Simulation summary

Crystal; Symmetry; Case; Method; Remark; Result; lab value
CuVAsO₆; Cc; -; HSE; -; magnetization M 0.11 μB/atom; -
FeCo₂Mn; P4mm; -; GGA-PBE; doubtful; "density of electronic states g(E) within roughly 0.2 eV on either side of the Fermi level 1.361 states/eV per atom; ⟨vF⟩ 2.496 10⁵ m/s; spin polarization near EF -20.63 %; largest on-site spin moment 2.047 μ_B; ħω_p (directional average) 5.256 eV; Drude ħω_p (ab-plane component) 5.590 eV"; -
TaW3; Fm-3m; -; GGA-PBEsol; -; "a 6.355 Å; theoretical density 18.96 g/cm³; mean nearest-neighbour distance 2.752 Å"; -
Y166; P6/mmm; -; GGA-PBE; -; "a 5.449 Å; unit-cell edge length c 8.977 Å"; a = 5.541, c = 9.035 Å
MgZn₂S₂Se; P3m1; -; WC; -; calculated direct gap Eg,dir 1.697 eV; -
InGa₂N₃; Cm; ε_biax = -2% in the (100) plane; PET-OMAD-S+D3(BJ) (machine-learned potential); -; "E_strain 11.23 meV atom⁻¹; average in-plane stress (tensile positive) -7.409 GPa"; -
monoclinic zirconium dioxide; -; -; GGA-PBEsol; -; CBM effective mass 1.41 m₀; -
YMg₂; Fd-3m; -; GGA-PBEsol; -; volume per atom 25.3 Å^3/atom; YMg2 (P63/mmc): volume 25.65 Å³/atom (diffraction)
CoAl₂; Fddd; -; PET-OMat-S (machine-learned potential); -; lowest Γ-point phonon frequency excluding acoustic modes (imaginary reported as negative) 85.40 cm^-1; -
Ga₄P₃N; Cm; ε_biax = +2.4% in the (010) plane; GGA-PBE; -; "distance from gallium to the furthest atom in its first coordination sphere 2.481 Å; lattice strain Δd/d0 of the (010) planes -1.248 %"; -
potassium fluoride; Fm-3m; ε_biax = +1.2% in the (111) plane; PBEsol+D3(BJ); -; volume per atom 18.0 Å^3/atom; unstrained KF (Fm-3m): volume 19.11 Å³/atom (diffraction)
In₅ScN₆; P31m; -; GGA-PBEsol; doubtful; static εr 13.3; -
Sm₂Co₃Ge; P6₃/mmc; -; GGA-PBE; -; formation enthalpy -0.29 eV/atom; -
Zr₃WGe₃Si₅; P2; -; r2SCAN+rVV10; doubtful: it includes the strain energy of another functional's geometry; formation enthalpy -0.40 eV/atom; -
BaAg2Se2; I4/mmm; -; PET-OMat-S (machine-learned potential); -; volume per atom 25.6 Å^3/atom; -
LiPt2CuO6; R32; -; MACE-MPA-0 (machine-learned potential); -; "G_Hill 47.68 GPa; isotropic Young's modulus in the Voigt–Reuss–Hill (VRH) scheme 130.0 GPa; single-crystal elastic constant C11 261.0 GPa; single-crystal elastic constant C12 167.6 GPa; single-crystal elastic constant C13 122.8 GPa; single-crystal elastic constant C33 162.5 GPa"; -